1. tetragonal Pd-Pt-Sn compound PdPtSn4 in P4/mmm, No. 123: DFT-r2SCAN bulk modulus 98 GPa
2. RuCo2Ni3Al6 in Pmm2: DFT-r2SCAN bulk modulus 183 GPa
3. tetragonal Hf-Zr-W-Ag compound Hf3ZrW4Ag4 in I4mm, No. 107: DFT-PBEsol bulk modulus 175 GPa
4. rhombohedral Rh-Cu-Zn compound Rh2Cu2Zn3 in R-3m, No. 166: PET-OMat-S (machine-learned potential) bulk modulus 144 GPa
5. orthorhombic Sc2ZrO (scandium zirconium oxide) in Cmmm, No. 65: DFT-PBEsol bulk modulus 103 GPa
6. monoclinic SrCaW2O8 (strontium calcium tungsten oxide) in P2, No. 3: DFT-r2SCAN bulk modulus 86 GPa
7. tetragonal BeZn4S5 (beryllium zinc sulfide) in I-4m2, No. 119: PET-OMAD-S (machine-learned potential) bulk modulus 79 GPa
8. tetragonal Ta-V-Ga compound TaV2Ga in P4/mmm, No. 123: DFT-HSE06 bulk modulus 189 GPa
9. chalcopyrite ZnSiP2 in I-42d: MACE-MPA-0 (machine-learned potential) bulk modulus 92 GPa; vs measured: bulk modulus = 97.5 GPa (powder)
10. orthorhombic La-Pt-Pd compound La2PtPd2 in Immm, No. 71: DFT-PBEsol bulk modulus 98 GPa
11. tetragonal Li3Hg2In3Se8 (lithium mercury indium selenide) in P-4, No. 81: DFT-PBEsol bulk modulus 37 GPa
12. monoclinic Au-In-Bi compound AuInBi in C2/m, No. 12: PET-MAD-S 1.6 (machine-learned potential) bulk modulus 59 GPa
13. monoclinic indium(II) sulfide (InS) in C2/m, No. 12: rev-vdW-DF2 bulk modulus 29 GPa
14. tetragonal Co-Pt-Zn compound Co4Pt5Zn in P4/mmm, No. 123: DFT-HSE06 (remark: doubtful: the cell isn't fully relaxed) bulk modulus 163 GPa
15. monoclinic La3Ag4Sn2Ge2 (lanthanum silver tin germanide) in C2/m, No. 12: DFT-PBEsol (remark: doubtful: it relaxed to a cell whose proportions differ from the given one's by over 8%) bulk modulus 85 GPa
16. orthorhombic Pt-Ag-Zn compound Pt5AgZn6 in Cmmm, No. 65: DFT-PBEsol bulk modulus 187 GPa
17. rhombohedral Sc2AsPO6 in R3m, No. 160: SevenNet-0 (machine-learned potential) bulk modulus 67 GPa
18. Zr4Co3RuSi4 in P-1: SevenNet-l3i5 (machine-learned potential) bulk modulus 182 GPa
19. tetragonal CaY2O2 (calcium yttrium oxide) in I4/mmm, No. 139: DFT-PBEsol bulk modulus 42 GPa
20. orthorhombic Sc-Cu-Zn compound Sc6Cu5Zn in Cmmm, No. 65: DFT-PBEsol bulk modulus 96 GPa
21. tetragonal Fe-Co-Pd-Ni compound Fe7Co5PdNi in P4mm, No. 99: DFT-PBEsol bulk modulus 211 GPa
22. CaNiAgGe in P4/nmm: PET-OMat-S (machine-learned potential) bulk modulus 53 GPa
23. trigonal Fe-Ga-Al compound Fe7GaAl4 in P-3m1, No. 164: DFT-PBEsol bulk modulus 154 GPa
24. cubic TiRhAs (titanium rhodium arsenide) in F-43m, No. 216: DFT-PBEsol bulk modulus 173 GPa